DFT results

At the r²SCAN level, Sn6S2SeTe3 (C2/m) (remark: without LO-TO splitting) shows an ω_max(Γ) of 149 cm⁻¹.
At the r²SCAN level, PtRh (Pm-3m) shows a DOS near E_F (about ±0.2 eV) of 1.476 states/eV per atom and a mean Fermi speed of 3.728 10⁵ m/s.
According to GGA-PBEsol, Al2In3SbTe6 (C2/m) has a heat of formation of -0.24 eV per atom.
At the DFT-LDA level, TaBi2NaO6 (R3) shows an average electron effective mass of 1.07 mₑ.
According to GW (G0W0 from r2SCAN), Mg5AsP7 (Cm) has a calculated energy gap of 1.18 eV.
At the HISS+SOC level, Sc2GeS4 (R-3m) (in the unit cell of Sc2GeSe4) shows a calculated energy gap of 0.00 eV.
According to GGA-PBEsol, Pt2YSi2 (I4/mmm) (remark: without LO-TO splitting) has an ω_max(Γ) of 458 cm⁻¹.
At the r²SCAN level, CsMgAgTe2 (I-4m2) shows an average electron effective mass of 0.20 mₑ.
At the r2SCAN+D3(BJ) level, HfSe3 (P2_1/m) (shear strain of +1.5% between the [100] and [010] directions) shows an avg. NN distance r_NN of 2.531 Å, a minimum first-shell distance around Hf of 2.706 Å and a largest Hf–ligand distance in the first coordination shell of 2.872 Å.
According to GGA-PBEsol, Ir2BaAs2 (I4/mmm) (remark: doubtful: it relaxed to a cell whose proportions differ from the given one's by over 8%) has a volume per atom of 20.8 Å^3/atom.
According to r²SCAN, Au3Zr2Mg (P4/mmm) has a theoretical density of 11.70 g/cm3, an avg. NN distance r_NN of 2.904 Å, an a-axis length of 3.155 Å, a lattice parameter c of 11.38 Å and a mean distance d_avg of the 12 nearest atoms from the Zr site of 3.036 Å.
According to GGA-PBEsol, Cu2ZnSiSe2Te2 (Fmm2) has a VRH shear modulus G of 27.58 GPa, a Young's modulus (Voigt–Reuss–Hill average) of 72.44 GPa, a Poisson's ratio (Voigt–Reuss–Hill average) of 0.314, a longitudinal sound speed in the polycrystalline material of 4.240 km/s, a polycrystalline shear wave velocity of 2.210 km/s and an elastic-constant Debye temperature T_D of 257.8 K.
At the r²SCAN level, Hf2NbC3 (P-3m1) shows a DOS near E_F (about ±0.2 eV) of 0.247 states/eV per atom.
According to vdW-DF2, W3VN4 (P3m1) has a net magnetic moment μ of 0.06 μB/atom.
At the vdW-DF-cx level, NbV2C2 (R-3m) shows a volume per atom of 11.1 Å^3/atom.
At the HSE level, ZnRuZr2 (P4/mmm) (remark: without LO-TO splitting) shows an ω_max(Γ) of 237 cm⁻¹.
According to PET-OMAD-S (machine-learned potential), CuAg (P4/mmm) (remark: without LO-TO splitting) has an ω_max(Γ) of 209 cm⁻¹.
According to HSE, ordered Ga0.4Al0.6P0.6As0.4 (R3m) ((0001) biaxial strain, ε = -1%) has a calculated lowest direct bandgap of 2.370 eV.
At the GGA-PBEsol level, Ni2Nb (Cmcm) shows a minimum optical phonon frequency ω_min at the Γ point (imaginary modes negative) of 66.87 cm⁻¹.
At the GGA-PBEsol level, HgAg2LaSi (I4mm) shows a minimum optical phonon frequency ω_min at the Γ point (imaginary modes negative) of 44.95 cm⁻¹.
At the LAK level, NbLiF6 (Fm-3m) shows a volume per atom of 14.5 Å^3/atom.
According to HSE, NiRuCaO6 (P312) (in the unit cell of BaRuNiO6) has a spin polarisation in the vicinity of the Fermi level of 100 % and a largest atomic spin magnetic moment of 1.307 μB.
According to HSE, Hf3C2 (P-3m1) (remark: without LO-TO splitting) has an ω_max(Γ) of 602 cm⁻¹.
According to GGA-PBEsol, CaPdBi (F-43m) has a DOS near E_F (about ±0.2 eV) of 0.707 states/eV per atom, a mean Fermi speed of 4.727 10⁵ m/s, a VRH shear modulus G of 25.36 GPa, a Young's modulus (Voigt–Reuss–Hill average) of 67.35 GPa, an elastic stiffness constant C11 of 110.8 GPa and an elastic stiffness constant C12 of 42.35 GPa.
At the PET-OMat-S (machine-learned potential) level, InCo3Mg2 (Cmmm) (in the unit cell of Mg2Rh3In) shows a minimum optical phonon frequency ω_min at the Γ point (imaginary modes negative) of 34.09 cm⁻¹.
According to SevenNet-0 (machine-learned potential), Cr2V (C2/m) (remark: doubtful: it relaxed to a cell whose proportions differ from the given one's by over 8%; without LO-TO splitting) has an ω_max(Γ) of 299 cm⁻¹.
According to r²SCAN, ZnCu3Ag2 (P4/mmm) has a DOS near E_F (about ±0.2 eV) of 0.282 states/eV per atom.
At the MS2 level, InPd (P6_3/mmc) shows a DOS near E_F (about ±0.2 eV) of 0.370 states/eV per atom.
Experimentally, unstrained HfN (Fm-3m) has a volume of 11.53 Å³/atom (diffraction). According to vdW-DF3-opt1, delta-HfN (uniaxial [111] strain of +0.8%) has a volume per atom of 11.5 Å^3/atom.
According to MS-PBEl, AuAs (P4/nmm) (remark: doubtful) has a DOS near E_F (about ±0.2 eV) of 0.283 states/eV per atom and a mean Fermi speed of 6.913 10⁵ m/s.
At the r²SCAN level, ZrSc (Pbcm) (2 + 2 superlattice) shows a theoretical density of 4.708 g/cm3, an avg. NN distance r_NN of 3.169 Å, an a-axis length of 6.652 Å, a b lattice parameter of 5.639 Å, a lattice parameter c of 5.123 Å and a Zr–neighbour distance averaged over the 12 closest atoms of 3.220 Å.
At the SevenNet-l3i5 (machine-learned potential) level, Pd3Si2 (R-3m) shows a volume per atom of 14.8 Å^3/atom.